Calculated properties

compound & space group & lab value & method & result \\
\hline
trigonal RbKBF$_5$ & P3m1 & - & DFT (PBEsol) & ΔH$_f$ -2.9 eV atom⁻¹ \\
rhombohedral NaAlS$_2$ (sodium aluminum sulfide) & R$\bar{3}$m & - & r2SCAN meta-GGA & electron effective mass m* 0.43 m₀ \\
orthorhombic HfGe$_2$Te$_5$ & Cmcm & - & r2SCAN+rVV10 & net spin moment 0.0 Bohr magnetons per atom \\
rhombohedral AuSiP & R3m & - & HSE06 hybrid DFT & calculated direct gap E$_g$^dir 1.65 eV; density 6.95 g/cm^3; formation energy ΔE$_{cp}$ relative to the most competing phases -105 meV atom⁻¹ \\
trigonal LiIn$_2$ intermetallic & P$\bar{3}$m1 & - & r2SCAN meta-GGA & bulk resistivity at room temperature 16 μΩ·cm \\
cubic CsNbN$_2$ (cesium niobium nitride) & Fd$\bar{3}$m & - & HSE06 hybrid DFT & mean atomic volume 22 A^3/atom \\
cubic Na$_2$Pb$_2$O$_3$ (sodium lead oxide) & I2$_1$3 & - & an optimally tuned hybrid (PBE-based) & tuned percentage of short-range HF exchange 21.9 %; spatial spread of the Wannier orbital on which the hybrid functional is tuned 5.44 Å² \\
rock-salt titanium(IV) carbide & Fm$\bar{3}$m & - & DFT (PBEsol) & logarithmic average phonon frequency ω$_{log}$ 50.3 meV; λ$_{ep}$⟨(ħω)²⟩ 686 meV² \\
PdPtP4 & P-1 & - & r2SCAN meta-GGA & ΔH$_f$ -0.5 eV atom⁻¹ \\
rhombohedral Li$_2$AgB$_2$ (lithium silver boride) & R$\bar{3}$m & - & r2SCAN+rVV10 & mean atomic volume 12 A^3/atom \\
monoclinic LiCu$_3$S$_8$ (lithium copper sulfide) & C2/m & - & r2SCAN meta-GGA & calculated VBM–CBM gap 0.0 eV \\
monoclinic KNaAl$_2$O$_7$B$_2$ & C2 & - & r2SCAN meta-GGA & mean atomic volume 13 A^3/atom \\
trigonal CoZnSn$_2$ intermetallic & P$\bar{3}$m1 & - & r2SCAN meta-GGA & mean atomic volume 19 A^3/atom \\
La3MgSb5 & P63/mcm & - & r2SCAN+rVV10 & ΔH$_f$ -1.1 eV atom⁻¹ \\
hexagonal CaGa$_2$N$_2$ (calcium gallium nitride) & P6$_3$/mmc & - & r2SCAN meta-GGA & net spin moment 0.0 Bohr magnetons per atom \\
3R-tantalum disulphide & R3m & TaS2 (P63/mmc): formation enthalpy = -354 kJ/mol (powder, Kubaschewski's thermochemical tables) & r2SCAN+rVV10 & ΔH$_f$ -1.2 eV atom⁻¹ \\